formula; space group; case; method; result; experimental value
Mo (molybdenum); Im-3m; +1% uniaxial deformation along [110]; PET-OMat-S (machine-learned potential); atomic volume 15.8 A^3/atom; unstrained Mo (Im-3m): volume 15.57 Å³/atom (diffraction)
NbMo2; Fd-3m; -; optB88-vdW; near-Fermi-level density of states (DOS, window half-width ≈ 0.2 eV) 1.286 states/eV per atom; -
W8Pd; I4/mmm; -; DFT-PBEsol; incompressibility 301 GPa; -
V2RhSi2; P4/mbm; -; r²SCAN+D3(BJ)-ATM; near-Fermi-level density of states (DOS, window half-width ≈ 0.2 eV) 0.694 states/eV per atom; -
Bi2AsS; R-3m; -; DFT-PBEsol; elastic tensor component C44 32.21 GPa; -
beta-Si3N4; P63/m; +1.12% shear strain between [0001] and [11-20]; DFT-PBEsol; frequency of the lowest Γ-point optical mode (negative values denote imaginary frequencies) 173.9 cm-1; -
Ba3SnS4; Pmm2; at p = 6 GPa; DFT (r2SCAN); "frequency of the lowest Γ-point optical mode (negative values denote imaginary frequencies) 36.28 cm-1; relative permittivity εr (electronic contribution, averaged over directions) 6.678; isotropically averaged refractive index n(λ → ∞) 2.584"; -
In2Pd3Zn; P4/mmm; -; DFT-PBEsol; "near-Fermi-level density of states (DOS, window half-width ≈ 0.2 eV) 0.354 states/eV per atom; Voigt–Reuss–Hill shear modulus 36.52 GPa; Hill-averaged Young's modulus 101.2 GPa; elastic tensor component C11 165.6 GPa; elastic tensor component C12 140.7 GPa; elastic tensor component C13 135.0 GPa"; -